First-principles data

crystal  symmetry  case  measured  theory  remark  result
V2O5  P4/nmm  -  V2O5 (Pmmn): volume 12.65 Å³/atom (diffraction)  HSE06  -  V/N 14.0 Å3/atom
TaNb$_8$C$_3$P$_5$SBr  P3m1, trigonal  -  -  r2SCAN+D4  -  V/N 15.1 Å3/atom
RhBO$_3$  P2$_1$/m, monoclinic  -  -  r²SCAN  -  magnetic moment 0.00 μ_B/atom
tetragonal Ru$_2$Si$_3$  -  -  density 6.93 g/cm³ (tetragonal, X-ray density)  r²SCAN  -  volumetric mass density 6.92 g/cc; energy relative to competing phases 27 meV/atom; cohesive energy of the solid 5.92 eV atom⁻¹
Te7O6F30  P-1  -  -  r2SCAN+rVV10  -  volumetric mass density 4.59 g/cc; energy relative to competing phases 2 meV/atom; cohesive energy of the solid 3.42 eV atom⁻¹
ZrMo$_2$N$_4$  Pbcn, orthorhombic  -  -  r²SCAN  -  E$_f$ -1.13 eV atom⁻¹
Na$_3$PtAg$_2$Sn$_3$  P$\bar{6}$2m, hexagonal  (11$\bar{2}$1) facet  -  r²SCAN  -  surface energy σ 0.59 J m-2
MnN  F$\bar{4}$3m, cubic  -  -  r²SCAN  -  volumetric mass density 5.22 g/cc; energy relative to competing phases 149 meV/atom; cohesive energy of the solid 4.45 eV atom⁻¹; electronic DOS g(E$_F$) 0.69 per eV per atom
Cs$_2$InBr$_3$F$_2$  P4/mmm, tetragonal  -  -  r2SCAN+rVV10  -  magnetic moment 0.00 μ_B/atom
Li$_2$AgSc$_3$S$_6$  P31m, trigonal  (0001) facet  -  r²SCAN  -  surface energy σ 0.46 J m-2
Lu3Bi5O12  I-43m  (321) surface  -  r²SCAN  may be polar  surface energy σ 0.86 J m-2
NaGdZn6V16O48  P1  -  -  r2SCANh  the magnetic order is undecided  magnetic moment 0.10 μ_B/atom
Na$_2$SnSe$_3$  Cmc2$_1$, orthorhombic  -  -  HSE06  -  theoretical min. direct gap 2.28 eV; theoretical band gap in the presence of spin-orbit coupling 2.24 eV
CsY2CuSe4  Cmcm  (001) surface  -  r2SCAN+rVV10  -  surface energy σ 0.53 J m-2
Li$_3$VO$_4$  I$\bar{4}$2m, tetragonal  -  Li3VO4 (Pmn21): optical gap 3.87 eV (single crystal, UV-visible transmission edge)  GW (G₀W₀@r2SCAN)  -  theoretical bandgap energy 6.92 eV
GaCH3Te  P3m1  -  -  r2SCAN+rVV10  -  V/N 15.8 Å3/atom
ScRu$_2$Sb  Fm$\bar{3}$m, cubic  -  -  r2SCAN+rVV10  -  V/N 15.8 Å3/atom
V$_4$Pd$_2$C$_3$  P$\bar{3}$m1, trigonal  -  -  r²SCAN  -  V/N 10.9 Å3/atom
CuNb3F18  R-3  -  -  r2SCAN+rVV10  the magnetic order is undecided  largest atomic magnetic moment 1.25 Bohr magnetons; saturation magnetisation μ_0M_s 0.08 T; energy change from FM to the most stable non-FM ordering 0.0 meV per magnetic atom
Ge$_2$Sb$_2$O$_9$  C2/c, monoclinic  -  -  r²SCAN  -  magnetic moment 0.00 μ_B/atom
RhTa$_7$Nb$_7$ReO$_{40}$  Cm, monoclinic  (001) facet  -  r²SCAN  may be polar  surface energy σ 0.94 J m-2
CaLa$_2$SiO$_6$  Cmc2$_1$, orthorhombic  -  -  HSE06  -  theoretical bandgap energy 5.57 eV
H$_3$P$_7$O$_9$  P1, triclinic  -  -  r²SCAN  -  volumetric mass density 1.62 g/cc; cohesive energy of the solid 4.40 eV atom⁻¹
YAl3S6  P4/ncc  -  -  r²SCAN  -  magnetic moment 0.00 μ_B/atom